DFT results

LiNbO2 (space group P-3m1, no. 164) by DFT-PBE (remark: doubtful: it includes the strain energy of another functional's geometry) → enthalpy of formation -1.95 eV per atom
LuAl3O6 (space group R3, no. 146), (11-20) plane strained biaxially by +2.25% by DFT-PBE → strain energy per atom 9.411 meV/atom, ⟨σ_∥⟩ (tension positive) 6.748 GPa
Li2HfMoO6 (space group R3, no. 146), biaxially strained by +1.6% in the (0001) plane, cell otherwise fixed by hybrid DFT (HSE06) → calculated band gap 4.52 eV
PbZrBr6, two-dimensional structure, biaxially strained in plane by -3% by DFT (r2SCAN) → strain energy per atom 6.539 meV/atom, avg. in-plane σ_2D (tension > 0) -0.603 N/m
pyrite-type PdSe2 by rVV10 → lattice parameter a 6.336 Å, ρ_calc 6.905 g/cm3, mean nearest-neighbour distance 2.528 Å; vs measured: PdSe2 (distorted pyrite-type orthorhombic, Pbca): density = 6.77 g/cm³
CaSrZr2O6 (space group Amm2) by HSE06@PBE → calculated direct band gap 5.855 eV
PbSnS2 (space group P4/mmm, no. 123) by PET-OMat-S (machine-learned potential) → mean atomic volume 26.1 Å³ per atom
La3Ni2 (space group R-3) by DFT-PBEsol → mean atomic volume 24.0 Å³ per atom
Y2HfSiO7 (space group Cm, no. 8) by BLYP+U → calculated direct band gap 4.932 eV
Hf2InC MAX phase (space group P63/mmc) by DFT (r2SCAN) → calculated band gap 0.00 eV; vs measured: band gap = 0 eV (211 MAX phase, a metal, no gap)
ordered Hg0.5Zn0.5Se (space group P3m1, no. 156), at 1.5 GPa by Stillinger-Weber (force field) → mean atomic volume 24.7 Å³ per atom
LaB2 (space group P6/mmm), -1.5% biaxial strain in the (11-20) plane by DFT-PBEsol → mean atomic volume 13.1 Å³ per atom
W2MoO9 (space group Cmmm, no. 65), (001) plane strained biaxially by -1.5% by HSE06@PBE → calculated band gap 1.87 eV
AuPb4 (space group Ccce, no. 68), strained +3% in shear between [100] and [001] by PET-MAD-S 1.6 (machine-learned potential) → strain energy per atom 1.251 meV/atom, shear stress component 0.456 GPa
W3MoIr2Cu2 (space group Pm, no. 6), (010) plane strained biaxially by +3% by SevenNet-l3i5 (machine-learned potential) → strain energy per atom 30.33 meV/atom, ⟨σ_∥⟩ (tension positive) 10.10 GPa
Bi4Sb2STe8 (space group C2/m, no. 12) by DFT (r2SCAN) (remark: doubtful: it includes the strain energy of another functional's geometry) → enthalpy of formation -0.23 eV per atom
HfZrTi2NbN5 (space group Imm2, no. 44), uniaxial [010] strain of -1% by DFT (r2SCAN) → first-shell Hf bond distance (max.) 2.255 Å, average Poisson strain 0.186 %
ZrSiC2 (space group R3m, no. 160), (0001) plane strained biaxially by +4.5% by PBEsol+SOC → calculated direct band gap 1.150 eV
MoVS4 (space group P-3m1, no. 164), uniaxial [1-100] strain of +1% by PBE+D3(BJ) → magnetic moment per atom 0.13 μB/atom
TiSn2Si3O12 (space group P2), +2% biaxial strain in the (100) plane, other dimensions held by DFT-PBEsol (remark: doubtful) → direction-averaged hole mass m_h (harmonic mean) 6.034 mₑ
TaFeGe (space group P-62m, no. 189), treated as non-magnetic by DFT-PBEsol → density of states N(E) averaged over approximately E_F ± 0.4 eV 0.786 states/eV per atom, total energy with respect to the ferromagnetically initialised solution 0.00 meV per Fe atom
Ge2PBr, sheet, -2.4% biaxial strain in its plane by DFT-PBE → strain energy per atom 6.341 meV/atom, avg. in-plane σ_2D (tension > 0) -2.054 N/m
ordered HgS0.5Se0.5 (space group P3m1, no. 156), uniaxial [0001] strain of +2%, laterally clamped by DFT-PBEsol → strain energy per atom 2.855 meV/atom, uniaxial stress σ (positive in tension) 1.727 GPa
K2Ag2SeTe (space group P4mm, no. 99) by DFT-PBEsol → bulk modulus B 29 GPa
HfZr2O6 (space group I4/mmm, no. 139), at 3 GPa by PET-OMAD-S (machine-learned potential) → mean atomic volume 10.6 Å³ per atom
ordered Zr0.25Ti0.75O2 (space group Cm, no. 8) by PET-OMat-S (machine-learned potential) → mean atomic volume 13.0 Å³ per atom
Zr2CN (space group R-3m, no. 166) by DFT-PBE → mean atomic volume 12.6 Å³ per atom
NaFeAs (space group P4/nmm, no. 129), biaxially strained by +2.4% in the (001) plane, cell otherwise fixed by MS2 → density of states N(E) averaged over approximately E_F ± 0.2 eV 0.461 states/eV per atom
ordered In0.25Ga0.75Sb (space group R3m, no. 160), at the lattice parameters of InAl3Sb4 by DFT-PBE → mean nearest-neighbour distance 2.711 Å, average distance from the Ga site to its 4 nearest neighbors 2.714 Å
Zr2SnPtS8 (space group C2/c) by GFN1-xTB (tight binding) → calculated band gap 0.55 eV
MgScPtSi (space group P63mc, no. 186), uniaxial [1-100] strain of -4.5%, laterally clamped by DFT-PBEsol → mean nearest-neighbour distance 2.559 Å, shortest center-to-vertex distance in the Pt coordination polyhedron 2.411 Å, first-shell Pt bond distance (max.) 2.465 Å
CuGaSeTe (space group I212121, no. 24) by LDA+U → calculated band gap 0.40 eV; vs measured: CuGaSeTe (I-42d): band gap = 1.5 eV (film, optical transmittance and reflectance)